HSE06 hybrid DFT gives the (010) surface of SnGe2Te3 [Cm] (film 6.5 angstroms in thickness) a theoretical min. direct gap of 1.083 eV. HSE06 hybrid DFT predicts that InGaMgO4 [R3m] has a theoretical min. direct gap of 3.875 eV. HSE06 hybrid DFT gives Zn2SSe [R3m] a theoretical min. direct gap of 2.709 eV. rev-vdW-DF2 predicts that a free-standing 2D crystal of alpha-germanium monoselenide [Pnma] (5-layer) has a theoretical min. direct gap of 0.876 eV. Experiment gives GeSe (Pnma) a smallest direct gap of 1.52 eV (nanostructure, 4 layers, diffuse reflectance). HSE06@PBE predicts that the (11-20) surface of Ca2Zn2S3Se [P3m1] (film 6.3 angstroms in thickness) has a theoretical min. direct gap of 3.416 eV. DFT-LDA gives a sheet of Ga2Te2ClI [P2/m] (4 layers) a theoretical min. direct gap of 1.399 eV. HSE06@PBE predicts that the (001) surface of cerussite (lead carbonate) (film 12.8 angstroms in thickness) has a theoretical min. direct gap of 5.005 eV. Experiment gives bulk PbCO3 (Pnma) a band gap of 4.4 eV. DFT (PBE) gives the (11-20) surface of hexagonal cesium magnesium trichloride [P63/mmc] (film 14.9 angstroms in thickness) a theoretical min. direct gap of 4.713 eV. In the lab, bulk CsMgCl3 (P63/mmc) shows a band gap of 8.5 eV. HSE06@PBE gives a sheet of SnBiSbTe4 [R3m] (2 layers) a theoretical min. direct gap of 0.703 eV. HSE06@PBE predicts that the (11-20) surface of GaAl2N3 [P-3m1] (film 8.7 angstroms in thickness) has a theoretical min. direct gap of 1.709 eV. Experiment gives GaAl2N3 (alloy, P63mc) a band gap of 4.87 eV (film, optical transmittance and reflectance). PBE0@PBE gives the (110) surface of Zn3SO2 [Cmc21] (10.4 Å film) a theoretical min. direct gap of 3.836 eV. LAK predicts that ScCuS2 [P3m1] has a theoretical min. direct gap of 1.871 eV. Measurements on ScCuS2 (P3m1) find a smallest direct gap of 2.3 eV (optical absorption).